rock-salt hafnium carbide (#225), Pd-on-Hf substitution (Pd_Hf), Pd doping level: 6.25% / r2SCAN meta-GGA / lattice parameter a: 4.630 Å / average distance from the dopant site to its 6 nearest neighbors: 2.337 Å / volumetric strain based on volume per atom: -0.673 %
hexagonal Ta4SrO11 (#182) / DFT (PBEsol) / lattice parameter a: 6.241 Å / lattice parameter c: 12.36 Å; vs observed: a = 6.254, c = 12.332 Å (295 K, diffraction)